Simulation summary

| crystal | symmetry | case | measured | functional | remark | result |
|---|---|---|---|---|---|---|
| Ge<sub>23</sub>Se | P1, No. 1 | middle dopant–dopant configuration | - | GFN1-xTB (tight binding) | doubtful: the cells may differ in a second way, such as a distortion that only some of them made, so their differences needn't come from the stated change | pair interaction energy (negative = attractive) -1.172 eV |
| CsGaBiH | P3m1, No. 156 | (11-20) surface, 11.3 Å thick film | - | AM05 | - | conduction band minimum below the vacuum level 2.09 eV |
| Ba<sub>2</sub>IrAl | R3m, No. 160 | - | - | HSE | - | calculated band gap E<sub>g</sub> 0.00 eV |
| Al<sub>2</sub>Te<sub>2</sub>ClI | Cm, No. 8 | - | - | r2SCAN+D3(BJ) | - | calculated widest gap in the density of states around E<sub>F</sub> 2.192 eV; calculated ε(lowest unoccupied) − ε(highest occupied) 2.192 eV |
| YCu6Ga6 | C2/m | Hg substituting for Ga (site 3 of 3), 1 in 12 | - | r2SCAN+SOC | doubtful: it includes the strain energy of another functional's geometry | substitutional energy 0.70 eV |
| Cr16CoNi | C2/m | - | - | PET-OMat-S (machine-learned potential) | - | ΔH<sub>f</sub> 0.09 eV per atom |
| Sr<sub>2</sub>Ni<sub>4</sub>Ga<sub>3</sub>Sn | C222, No. 21 | Al replacing Ga (4-fold site), 1 out of 9 | - | GGA-PBEsol | - | electronic density of states near the Fermi level (within about 0.4 eV) 0.598 states/eV per atom |
| Mn<sub>2</sub>IrAl | F-43m, No. 216 | (1 1 0) surface, 6.2 Å thick film | - | LDA | - | net spin moment 1.85 μB/atom |
| MnRhCoSi | F-43m, No. 216 | Ni replacing Co, 1 out of 8 | - | GGA-PBEsol | - | substitutional energy 0.33 eV |
| AgSeSTaO7 | Ama2 | - | - | MACE-MPA-0+D3(BJ) (machine-learned potential) | - | ΔH<sub>f</sub> -1.61 eV per atom |
| YCuMo<sub>2</sub>O<sub>8</sub> | P-1, No. 2 | - | - | evGW0@r2SCAN | doubtful: the cell's symmetry or starting geometry may have kept it from a lower structure | E<sub>onset</sub> (α = 10 μm⁻¹) 2.410 eV; reflectivity at 589 nm 24.26 %; refractive index at 589 nm 2.935; extinction coefficient at 589 nm 0.122 |
| HfGaAl | P4/nmm, No. 129 | (1 0 0) surface, 9.6 Å thick film | - | r2SCAN+SOC | - | electron work function 4.25 eV |
| CdZn3Se4 | Pmm2 | neutral Se vacancy (next to 1 Cd and 3 Zn), 32-atom cell | CdZn3Se4 (alloy, F-43m): band gap = 2.46 eV (film, 15 K, photoluminescence) | HSE | - | calculated widest gap in the density of states around E<sub>F</sub> 2.227 eV; calculated ε(lowest unoccupied) − ε(highest occupied) 2.227 eV |
| Hf<sub>3</sub>C<sub>2</sub> | R-3m, No. 166 | (11-20) surface, 9.8 Å thick film | - | HSE | doubtful: it includes the strain energy of another functional's geometry | surface energy σ 3.02 J m-2 |
| Ga<sub>7</sub>AlP<sub>4</sub>As<sub>4</sub> | R3m, No. 160 | neutral vacant As site (site 3 of 4), cell size N<sub>atoms</sub> = 48 | - | MS0 | - | largest atomic spin magnetic moment 0.116 μ_B |
| lanthanum(III) tungstate (La<sub>2</sub>W<sub>3</sub>O<sub>12</sub>) | C2/c, No. 15 | Cd replacing La, 1 out of 4 | - | GGA-PBEsol | - | substitutional energy 9.23 eV |
| Mo<sub>2</sub>Te<sub>2</sub>SeS | - | two-dimensional crystal | - | LDA | doubtful | conduction band minimum below the vacuum level 4.13 eV |
| NaRaIrH6 | F-43m | neutral O interstitial, 36-atom cell, from the pure elements | - | r2SCAN+rVV10 | doubtful | E<sub>form</sub> 2.27 eV |
| Ti<sub>3</sub>Ru<sub>4</sub>Al | Fmmm, No. 69 | - | - | r2SCAN+rVV10 | - | electronic density of states near the Fermi level (within about 0.4 eV) 0.421 states/eV per atom |
| Sn<sub>5</sub>S<sub>8</sub>Se<sub>2</sub> | P-3m1, No. 164 | Bi replacing Sn (site 1 of 3), 1 out of 15 | - | LDA | - | calculated ε(lowest unoccupied) − ε(highest occupied) 0.000 eV |
| LaBrI<sub>2</sub> | - | two-dimensional crystal | - | GGA-PBEsol | - | conduction band minimum below the vacuum level 3.73 eV |
| ScIrCoSn | F-43m, No. 216 | (1 1 0) surface, 8.9 Å thick film | - | r²SCAN | - | ⟨d<sub>NN</sub>⟩ 2.662 Å; z<sub>max</sub> − z<sub>min</sub> of the slab's atomic positions 7.022 Å; closest atom–atom distance 2.590 Å |
| MnGe4Se5 | I4 | - | - | optPBE-vdW | doubtful: the gap is so narrow that the bands may be inverted | harmonic average of the effective mass of holes over crystal directions 0.193 m_e |
| HfTi<sub>2</sub>AlN | Cmcm, No. 63 | (1 1 0) surface, 6.0 Å thick film | - | r2SCAN+SOC | - | electronic density of states near the Fermi level (within about 0.2 eV) 1.043 states/eV per atom |
| AgNi2GaF8 | Cmmm | (100) surface, 10.0 Å film | - | HSE | - | calculated band gap E<sub>g</sub> 2.68 eV |
| Ga<sub>2</sub>AsSb | I-42d, No. 122 | (1 1 0) surface, 4.2 Å thick film | bulk GaAs0.5Sb0.5 (alloy, F-43m): band gap = 0.81 eV | GW (G0W0 from r2SCAN) | - | calculated minimum direct band gap 2.919 eV |
| In<sub>4</sub>GaN<sub>5</sub> | Imm2, No. 44 | (1 0 0) surface, 6.9 Å thick film | - | HSEsol | - | conduction band minimum below the vacuum level 4.41 eV |
| Sr<sub>2</sub>Ni<sub>3</sub> | Immm, No. 71 | - | - | HISS | - | electronic density of states near the Fermi level (within about 0.2 eV) 0.412 states/eV per atom |
| ScZrIn | P6<sub>3</sub>/mmc, No. 194 | (10-10) surface, 17.3 Å thick film | - | GGA-PBEsol | - | electron work function 3.67 eV |
| Na2UI6 | R-3 | sheet, 1 layer | - | HSE06+D3(BJ) | - | conduction band minimum below the vacuum level 4.65 eV |
| fergusonite-type europium tantalate | - | - | - | r²SCAN | - | electronic density of states near the Fermi level (within about 0.4 eV) 0.169 states/eV per atom; DOS spin polarization near E<sub>F</sub> 99.09 %; largest atomic spin magnetic moment 5.849 μ_B |
| MgYbGa<sub>4</sub> | P-6m2, No. 187 | - | - | SevenNet-0 (machine-learned potential) | - | B<sub>0</sub> 49 GPa |